Calculated properties

Task: estimate the hybrid DFT (HSE06) result for CuPdBrCl3 (space group Pbam).
Answer: theoretical band-gap energy 2.44 eV

Task: estimate the hybrid DFT (HSE06) result for indium iridium sulfide (InIr3S6) (space group I41/amd).
Answer: theoretical band-gap energy 1.49 eV

Task: estimate the DFT (r2SCAN) result for lanthanum cadmium rhodium oxide (La3CdRh4O14) (space group C2).
Answer: theoretical band-gap energy 0.00 eV

Experiment gives PbS (Fm-3m) a band gap of 0.42 eV (300 K).
Q: What does HSE06+D3 give for lead sulfide (PbS) (space group Pnma)?
A: The theoretical band-gap energy is 1.70 eV.

Task: estimate the DFT (r2SCAN) result for FePtAl2 (space group P4/mmm).
Answer: theoretical band-gap energy 0.00 eV

Q: What does hybrid DFT (HSE06) give for Cu2AuVSe4 (space group P31)?
A: The theoretical band-gap energy is 1.61 eV.

Q: What does rev-vdW-DF2 give for Sb2Te (space group C2/m)?
A: The theoretical band-gap energy is 0.00 eV.

Task: estimate the DD-r²SCANH with spin-orbit coupling result for orthorhombic YF3.
Answer: theoretical band-gap energy 13.09 eV

Q: What does DFT (r2SCAN) give for TiNb2Sn intermetallic (space group P42/mmc)?
A: The theoretical band-gap energy is 0.00 eV.

Q: What does hybrid DFT (HSE06) give for MgSiF6 (space group R-3)?
A: The theoretical band-gap energy is 10.41 eV.

Q: What does hybrid DFT (HSE06) give for strontium titanium tin oxide (Sr5Ti8Sn3O24) (space group Pmm2)?
A: The theoretical band-gap energy is 2.54 eV.

Task: estimate the hybrid DFT (HSE06) result for Rb7Th2PSe10 (space group Cm).
Answer: theoretical band-gap energy 2.58 eV

Task: estimate the hybrid DFT (HSE06) result for copper tantalum telluride (Cu3TaTe4) (space group Pc).
Answer: theoretical band-gap energy 0.00 eV

In experiments on LiNb3O8 (P21/c), the band gap is 3.76 eV (powder, diffuse reflectance).
Task: estimate the hybrid DFT (HSE06) result for lithium niobium oxide (LiNb3O8) (space group P21/c).
Answer: theoretical band-gap energy 4.64 eV

Task: estimate the G0W0 with spin-orbit coupling result for In4CaBaAs2P2 (space group P-3m1).
Answer: theoretical band-gap energy 0.74 eV

Q: What does hybrid DFT (HSE06) give for ZnGeClF3 (space group P213)?
A: The theoretical band-gap energy is 5.54 eV.

Q: What does hybrid DFT (HSE06) give for lead tin selenide (PbSnSe2) (space group P21/c)?
A: The theoretical band-gap energy is 1.19 eV.

When ZnS (P63mc) is measured, the band gap is 3.91 eV (2H, 2 K, gap at Gamma).
Task: estimate the hybrid DFT (HSE06) result for wurtzite ZnS (space group P63mc).
Answer: theoretical band-gap energy 3.35 eV

Q: What does DFT (r2SCAN) give for copper manganese telluride (CuMn2Te3) (space group Imm2)?
A: The theoretical band-gap energy is 0.00 eV.

Task: estimate the r²SCAN+U result for CaCo2Sb2O8 (space group Cmce).
Answer: theoretical band-gap energy 1.56 eV

Q: What does DFT (r2SCAN) give for nickel osmium telluride (NiOsTe4) (space group P21/c)?
A: The theoretical band-gap energy is 0.00 eV.

Task: estimate the r²SCAN+rVV10 result for Sb2TeO8 (space group P21/c).
Answer: theoretical band-gap energy 1.48 eV

Task: estimate the hybrid DFT (HSE06) result for Nb9TaTi6Al6Li8O50 (space group P1).
Answer: theoretical band-gap energy 3.27 eV

Q: What does r²SCANh give for bismuth aluminum oxide (Bi3AlO6) (space group Cmc21)?
A: The theoretical band-gap energy is 3.80 eV.